Nb2Mo3 (100) surface (space group #12), 13.1 Å thick film
functional: GGA-PBEsol
work function Φ: 3.74 eV

MoSeTe (space group #160), two-dimensional crystal, 3L
functional: HSE06@PBE
calculated minimum direct band gap: 1.055 eV

Janus SnSSe, two-dimensional crystal, 5L
functional: PBE+D3(BJ)
average nearest-neighbor distance: 2.642 angstrom
thickness excluding van der Waals radii: 26.79 angstrom
mean spacing of neighbouring layers: 5.928 angstrom

PbSn4SeTe4 (100) surface (space group #107), 4.5 Å thick film
functional: GGA-PBE
average nearest-neighbor distance: 2.946 angstrom
slab thickness d between the centres of the outermost atoms: 3.530 angstrom
shortest interatomic distance: 2.805 angstrom

Na2MgSiO4 (space group #7), neutral vacant Na site (Vac_Na) (site 2 of 2), 32-atom supercell
functional: GGA-PBE
net spin magnetic moment per cell: 1 μ_B
maximum local spin moment: 0.123 μ_B

ordered SnSe0.75S1.25 (space group #8), two-dimensional crystal, 1 monolayer
functional: PBE+D3(BJ)
calculated E_g: 0.98 eV
measured: bulk SnSe0.75S1.25 (alloy, P-3m1): optical gap = 1.71 eV (300 K, piezoreflectance)

CoNiGe2 (010) surface (space group #26), 17.8 Å thick film
functional: GGA-PBE
electronic DOS in a window of about ±0.2 eV centered on the Fermi energy: 0.385 states/eV per atom

BN, neutral vacant N site (Vac_N) in a sheet, 32-atom supercell
functional: HSE06@PBE
calculated widest gap in the density of states around E_F: 3.453 eV
calculated gap between the highest occupied and lowest unoccupied levels: 1.199 eV
net spin magnetic moment per cell: 1 μ_B
maximum local spin moment: 0.043 μ_B

ordered In0.25Ga0.75Sb (space group #215)
functional: mBJ
directionally averaged hole effective mass (harmonic mean): 0.085 mₑ

PtPdSi2 (010) surface (space group #26), 17.8 Å thick film
functional: DFT-LDA
electronic DOS in a window of about ±0.2 eV centered on the Fermi energy: 0.427 states/eV per atom

RuZnB4 (110) surface (space group #25), 4.9 Å thick film
functional: GGA-PBE
electronic DOS in a window of about ±0.2 eV centered on the Fermi energy: 0.275 states/eV per atom

3C-SiC
functional: PET-OMat-S (machine-learned potential)
ΔE_f: -0.27 eV per atom
measured: formation enthalpy = -62.7 kJ/mol (3C, 298 K)